formula; symmetry; system; theory; remark; result; lab value
Mo3S5Te; -; sheet; GFN1-xTB (tight binding); -; hole mass (harmonic mean over directions) 1.531 m_e; -
rhombohedral ordered PbSe0.5Te0.5; R-3m; -; MACE-MPA-0 (machine-learned potential); -; formation energy -0.50 eV/atom; -
Ti2CoCu; P4/mmm; -; r2SCAN; -; "density of states within about 0.2 eV of the Fermi level 0.689 states/eV per atom; mean Fermi velocity 3.301 10⁵ m/s; largest spin moment on one atom 1.346 μB"; -
monoclinic KBiTi2O6; C2/m; -; r²SCAN+D3(BJ); -; volume 16.1 Å³/atom; -
rhombohedral Ti2Si3C5; R3m; -; r2SCAN; doubtful: it includes the strain energy of another functional's geometry; formation energy -0.25 eV/atom; -
simple cubic Sb; -; starting from the P21/m structure; PBEsol+D3(BJ); doubtful; "density of states within about 0.4 eV of the Fermi level 0.525 states/eV per atom; energy relative to the Pm-3m structure -13.48 meV/atom"; -
hexagonal WS2; P63/mmc; +1.2% (0001) biaxial strain; optB88-vdW; without LO-TO splitting; highest zone-center phonon 420 cm-1; WS2 (P63/mmc): highest zone-centre phonon = 438 cm⁻¹ (at 300 K, by infrared reflectance, on a pressed pellet)
Y-123 (YBa2Cu3O7); -; under uniaxial strain of -1% in the [100] direction; PBEsol; -; "energy relative to the unstrained cell 0.662 meV/atom; uniaxial stress, positive in tension -1.328 GPa"; -
tetragonal Cu2InGaS4; I-4; -1% (001) biaxial strain; PBE; -; "hole mass (harmonic mean over directions) 0.217 m_e; energy relative to the unstrained cell 1.100 meV/atom; mean in-plane stress, positive in tension -0.806 GPa"; -
HfWSbP; Imm2; -1.2% biaxial strain in the (001) plane; PBEsol; doubtful; mean Fermi velocity 4.524 10⁵ m/s; -
monoclinic ZrGe2Si3N8; Pm; -; MACE-MPA-0 (machine-learned potential); -; formation energy -0.71 eV/atom; -
GeZr2O6; C222; on the lattice of GeTi2O6; PBE; -; electron effective mass 0.64 m_e; -
L10 NiFe; P4/mmm; under 9 GPa; PBE; -; magnetic moment 1.58 μB/atom; Fe0.5Ni0.5 (alloy, Fm-3m) at ambient pressure: saturation moment per atom = 1.65 μB (magnetisation)
orthorhombic Mg2ZrTiO6; Pmm2; -; TPSS; -; theoretical band gap 2.77 eV; -
monoclinic KNa3Mn4F12; Pm; -; PBE+U; -; largest spin moment on one atom 4.660 μB; -
cubic CaSO4; F-43m; -; PBEsol+D3; doubtful; hole mass (harmonic mean over directions) 3.794 m_e; -
orthorhombic MoMnO4; Cmmm; -; PBEsol; -; magnetic moment 0.40 μB/atom; -
CoCu; R-3m; +1.5% uniaxial strain along [11-20]; MACE-MPA-0 (machine-learned potential); -; volume 11.5 Å³/atom; -
rocksalt KH; -; -; r2SCAN; -; hole mass (harmonic mean over directions) 1.280 m_e; -
trigonal RhNiCu; P3m1; keeping the CoNiCu lattice; PBE; -; magnetic moment 0.31 μB/atom; -
SnPtS4; P2/m; +2% biaxial strain in the (100) plane, other dimensions held; PBE; doubtful: it includes the strain energy of another functional's geometry; energy relative to the unstrained cell -7.655 meV/atom; -
trigonal CrMoN2; P3m1; -; PBE; doubtful: it includes the strain energy of another functional's geometry; formation energy -0.36 eV/atom; -
Fe2Co3Ni3; P-4m2; -; PW91; -; magnetic moment 1.49 μB/atom; -
cubic K2AgGaF6; Fm-3m; keeping the K2AgInF6 lattice; HSE06@PBE; -; theoretical band gap 4.33 eV; -